Computed values

We ran PET-MAD-S 1.6 (machine-learned potential) on Mg₂C [Fm3̄m] ((001) in-plane biaxial strain of -0.75%) and found that its atomic volume is 13 A^3/atom.
We ran PET-OMat-S (machine-learned potential) on Cd₃STe₂ [Imm2] and found that its atomic volume is 33 A^3/atom.
When PdPt₂Si₄ [R3̄m] is calculated with PBEsol, the atomic volume is 16 A^3/atom.
When SnC [P3m1] is calculated with PET-MAD-S 1.6+D3(BJ) (machine-learned potential), the atomic volume is 16 A^3/atom.
When LaYSiN₂O₂ [P3m1] is calculated with LAK, the atomic volume is 17 A^3/atom.
When Zr2Ni12Si7 [P-3] (-3.6% biaxial strain in the (11-20) plane) is calculated with PET-OMAD-S (machine-learned potential), the atomic volume is 12 A^3/atom.
We ran r²SCAN+D3(BJ)-ATM on A15 Ti3Ir [Pm-3n] and found that its atomic volume is 15 A^3/atom. When it is measured, the volume is 15.64 Å³/atom (diffraction).
When Ni4SiGe3 [Pm] (+3% biaxial strain in the (010) plane) is calculated with LDA, the atomic volume is 13 A^3/atom.
We ran PBEsol on HfFe₂Al [Fm3̄m] (uniaxially strained by +2% along [110]) and found that its atomic volume is 13 A^3/atom.
When Sr₂SnSb₂ [Cmc2₁] is calculated with vdW-DF-cx, the atomic volume is 34 A^3/atom.
When In₃AlSbP₂As [Ima2] is calculated with r2SCAN, the atomic volume is 27 A^3/atom.
When Au₄Cu₄Ge [I4/mmm] is calculated with r²SCAN+SOC, the atomic volume is 15 A^3/atom.
When Ge₃Sn₂SeTe₄ [Imm2] ((001) in-plane biaxial strain of +2%) is calculated with HSE06, the atomic volume is 29 A^3/atom.
When CoPtNi [P3m1] is calculated with PET-OMat-S (machine-learned potential), the atomic volume is 13 A^3/atom.
When La4GeAsTe2 [P2/m] (+0.5% biaxial strain in the (010) plane) is calculated with PBEsol, the atomic volume is 31 A^3/atom.
When HfMoSn₂S₈ [C2/m] ((001) in-plane biaxial strain of -0.8%) is calculated with r2SCAN, the atomic volume is 23 A^3/atom.